Formula & Space group & System & Theory & Remark & Result & experiment \\
\hline
La4Pb & I4/m & (310) surface & r2SCAN+rVV10 & - & surface energy 0.9 J/m2 & - \\
BaTa$_2$O$_3$(AsO$_4$)$_2$ & R$\bar{3}$c, No. 167 & - & r2SCAN & - & density 5.87 g/cm³; energy above competing phases -15 meV/atom; cohesive energy 5.89 eV/atom & - \\
CuTe2Br & P21/c & interstitial H & r2SCAN+rVV10, against HSE06's band edges & - & defect's donor level, below the conduction-band bottom 0.54 eV; interstitial hydrogen's acceptor level above the valence-band top 0.75 eV; defect's deepest level, from the nearer band edge 0.54 eV & - \\
(10$\bar{1}$0)-oriented SrMgOsO$_6$ surface & P$\bar{3}$1c, No. 163 & - & r2SCAN+rVV10 & - & semilocal ionisation energy 6.10 eV; semilocal electron affinity 4.63 eV & - \\
Y$_3$O$_4$I & P4/mmm, No. 123 & - & r2SCAN & - & density 5.27 g/cm³; cohesive energy 6.55 eV/atom & - \\
Ga-doped Si (10^19.85 cm⁻³) grown at 1200 °C & - & - & HSE (25% exact exchange in Si, 33% in Ge) defect energies with mass action & in holes, at the solubility limit & log10 of the doping limit per cm³ 20.06 & - \\
Si: silicon with 1 F, 3 Si and 1 H added, in charge state +2, structure 43d73c & - & - & PBEsol & - & energy from the start 1.06 eV & - \\
ThScGe & I4/mmm, No. 139 & - & r2SCAN & - & density 7.86 g/cm³; cohesive energy 5.34 eV/atom; states at Fermi level 0.665 per eV per atom & - \\
Cs$_6$LaSc(AsO$_4$)$_4$ & C2/m, No. 12 & - & PBE0 & - & volume 19 Å³/atom & - \\
CuGaI2 & P3m1 & - & HSE06+D3 & - & calculated band gap 2.2 eV & - \\
LiMgPdSn & F$\bar{4}$3m, No. 216 & - & r2SCAN+rVV10 & - & formation energy -0.6 eV/atom & - \\
4-fold coordinated vacancy with a neighboring Si atom in Y$_2$O$_3$ at a relative chemical potential Δμ(O) of −2 eV & - & - & HSE06 & - & depth of the first electron 2.22 eV; relaxation energy of the first electron 0.894 eV; optical depth of the first electron 3.11 eV; correlation energy U 0.904 eV; binding energy 0.752 eV & - \\
La$_2$Ir$_3$Pt & R$\bar{3}$m, No. 166 & - & r2SCAN & - & calculated band gap 0.0 eV & - \\
rock-salt ScAs & Fm-3m & - & r2SCAN+rVV10 & - & formation energy -1.6 eV/atom & formation enthalpy -272.7 kJ/mol (NaCl type, 298 K) \\
ZnTe:Li ([Li] = 10^20.3 cm⁻³, growth temperature 1000 °C, anion share 1) & - & - & r2SCAN & - & log10 of the holes per cm³ 20.27; log10 of the solubility per cm³ 20.75; supersaturation -0.159 eV & - \\
Ag$_2$Si$_2$O$_5$ & Pc, No. 7 & - & DD-r2SCANH with spin-orbit coupling & - & excess of the least direct gap over the band gap by DD-r2SCANH 0.24 eV & - \\
Ru$_2$AuAl$_3$ & P4/mmm, No. 123 & - & r2SCAN & - & density 9.47 g/cm³; energy above competing phases 9 meV/atom; cohesive energy 5.16 eV/atom; states at Fermi level 0.21 per eV per atom & - \\
BaAl$_2$ & Imma, No. 74 & - & r2SCAN & - & volume 27 Å³/atom & - \\
CuAlSiTe$_4$ & I$\bar{4}$, No. 82 & - & HSE06 & - & calculated band gap 1.1 eV & - \\
4H polytype of SiC containing 10^19.4 Ga dopant atoms/cm³ after growth at 1200 °C with anion share 1 & - & - & HSE06 with charged-cell correction & - & acceptor level 0.312 eV & - \\
(0001)-oriented CsZr$_4$N$_5$ surface & R$\bar{3}$m, No. 166 & - & r2SCAN+rVV10 & - & work function 2.3 eV & - \\
brucite (magnesium dihydroxide) & - & - & r2SCAN & - & volume 8 Å³/atom & volume 8.15 Å³/atom (diffraction) \\
barium monosilicide & Pnma, No. 62 & - & PBE & - & net magnetic moment 0.0 μB/atom & - \\
cubic rubidium hexabromostannate & - & - & r2SCAN+rVV10 & - & formation energy -1.4 eV/atom & - \\